Calculated properties

## Sn$_{2}$Pb$_{3}$Si$_{3}$ (#6), pressurized to 1.5 GPa
PW91 results
theoretical E$_{gap}$: 0.0 eV

## ordered WGe$_{0.8}$Si$_{1.2}$ (#8)
DFT-r2SCAN results
remark: doubtful: it includes the strain energy of another functional's geometry
formation enthalpy: -0.1 eV atom⁻¹

## Au$_{8}$S (#216)
r2SCAN+D3(BJ) results
remark: doubtful: it includes the strain energy of another functional's geometry
ΔE (vs. Immm phase): 43.26 meV atom⁻¹

## DyYV2O8 (No. 82), lattice parameters set to YInV2O8 values
DFT-r2SCAN results
net magnetic moment μ: 0.4 μB/atom

## ordered Cd$_{0.5}$Zn$_{0.5}$O (#123), pressurized to 1 GPa
DFT (LDA) results
mean density of states in a window of roughly ±0.2 eV centred on E$_{F}$: 0.082 states/eV per atom

## ReSSe (#160)
PBE+D3(BJ) results
remark: without LO-TO splitting
top zone-centre optical mode: 360 1/cm

## GaBAsP (#160), [1$\bar{1}$00] axis strained uniaxially by -0.75%
HSE06@PBE results
theoretical E$_{gap}$: 1.3 eV

## PbSi3C2Ge2 (P3m1)
r2SCAN+rVV10 results
remark: doubtful: it includes the strain energy of another functional's geometry
formation enthalpy: 0.2 eV atom⁻¹

## Ga$_{2}$NP (#156)
DFT-PBEsol results
lowest ω$_{opt}$(Γ) (< 0 if imaginary): 89.16 1/cm

## Au4C3 (R-3m)
PBE+D3 results
formation enthalpy: 1.6 eV atom⁻¹

## sinoite (Si$_{2}$N$_{2}$O), [010] axis strained uniaxially by +3%
SevenNet-0 (machine-learned potential) results
mean atomic volume: 12 A^3/atom
measured: unstrained Si2N2O (Cmc21): volume 11.70 Å³/atom (diffraction)

## α-GaPO4 (P3121), +2.4% biaxial strain in the (0001) plane, other dimensions held
HSE06@PBE results
theoretical E$_{gap}$: 6.2 eV
measured: unstrained GaPO4 (P3121): band gap 7.1 eV

## HgSnSeTe (#187)
r2SCAN+rVV10 results
formation enthalpy: -0.1 eV atom⁻¹

## K5CuSb2 (R-3m), +1.2% biaxial strain in the (0001) plane
DFT-PBEsol results
remark: doubtful
one-third of the trace of the high-frequency dielectric tensor: 6.826
n$_{avg}$ (long-wavelength limit, mean over directions): 2.613

## Zn5Se4Te (Imm2)
DFT-PBEsol results
D$_{calc}$: 5.455 g/cm3
nearest-neighbor distance averaged over all atoms: 2.458 Å
lattice parameter a: 4.053 Å
lattice parameter b: 20.26 Å
c-axis lattice parameter: 5.712 Å
average of the 4 shortest interatomic distances from the Zn site: 2.481 Å

## Pd$_{3}$Sn (#187), ε$_{biax}$ = -1.2% in the (0001) plane
SevenNet-0 (machine-learned potential) results
mean atomic volume: 17 A^3/atom
measured: unstrained Pd3Sn (Pm-3m): volume 15.61 Å³/atom (diffraction)